Calculated properties

trigonal ScGaSi2 (scandium gallium silicide) in P-3m1, trigonal | r²SCAN+SOC | atomic volume 18 Å³ per atom
orthorhombic intermetallic Ti2NbCo3 in Amm2, orthorhombic, at 2.5 gigapascals | PBEsol | atomic volume 13 Å³ per atom
C6H8N2O2 in P21/c, at 8 GPa | HSE06+D3(BJ) | atomic volume 7 Å³ per atom; vs experiment: C6H8N2O2 (P21/c) at ambient pressure: volume = 8.64 Å³/atom (173 K, diffraction)
orthorhombic Hg3BeS2Se2 in Cmm2, orthorhombic | PET-MAD-S 1.6 (machine-learned potential) | atomic volume 24 Å³ per atom
hexagonal TiC (titanium carbide) in P-6m2, hexagonal | PET-OMat-S (machine-learned potential) | atomic volume 11 Å³ per atom; vs experiment: TiC (Fm-3m): volume = 10.13 Å³/atom (diffraction)
Ti2SnSe6 in P-31m, at 1 GPa | r²SCAN+D3(BJ) | atomic volume 23 Å³ per atom
tetragonal ordered YSc1.5Ga0.5N3 in P4mm, tetragonal, at 5 gigapascals | PET-OMat-S (machine-learned potential) | atomic volume 12 Å³ per atom
monoclinic Sc4GeSe3 in P2/c, monoclinic, -3% (001) biaxial strain | PET-MAD-S 1.6 (machine-learned potential) | atomic volume 20 Å³ per atom
Be8HfTa3 in Fmmm | PBEsol | atomic volume 12 Å³ per atom
Ag3AsO4 in P-43n | PBEsol | atomic volume 14 Å³ per atom; vs experiment: volume = 14.31 Å³/atom (diffraction)
Ag4Cd5Al in P4/mmm | r²SCAN | atomic volume 19 Å³ per atom
monoclinic Tl2TeS4 in C2/m, monoclinic | LDA | atomic volume 25 Å³ per atom
tetragonal AgCuCdSiTe4 in I-4, tetragonal, +1.6% (001) biaxial strain | PBEsol | atomic volume 29 Å³ per atom
KAuCl4 in C2/c | r²SCAN | atomic volume 28 Å³ per atom; vs experiment: KAuCl4 (P21/c): volume = 27.61 Å³/atom (diffraction)
rhombohedral ordered In0.5Ga0.5S0.5Se0.5 in R3m, rhombohedral | rVV10 | atomic volume 26 Å³ per atom
delta-tungsten carbide, uniaxial strain ε = +2.4% along [1-100] | HSE06 | atomic volume 10 Å³ per atom; vs experiment: unstrained WC (P-6m2): volume = 10.32 Å³/atom (diffraction)
BaLa2O4 in Cmcm | r²SCAN | atomic volume 18 Å³ per atom
hexagonal TiPdSi (titanium palladium silicide) in P-62m, hexagonal | HSEsol | atomic volume 14 Å³ per atom
Al3GaGe4Se4 in C2/m | LDA | atomic volume 23 Å³ per atom
hexagonal ordered Mg2PdGa0.5Al0.5 in P-6m2, hexagonal | PET-OMat-S (machine-learned potential) | atomic volume 18 Å³ per atom
tetragonal intermetallic NbIr2Co in P4/mmm, tetragonal | HSE06 | atomic volume 14 Å³ per atom
La4Bi3Te in P2/c | HSE06 | atomic volume 36 Å³ per atom
TiNi5 in Cmmm, +0.75% biaxial strain in the (001) plane | MEAM (force field) | atomic volume 12 Å³ per atom
tetragonal intermetallic MgZr2Pt9 in P4/mmm, tetragonal, +2% (110) biaxial strain | PBEsol | atomic volume 16 Å³ per atom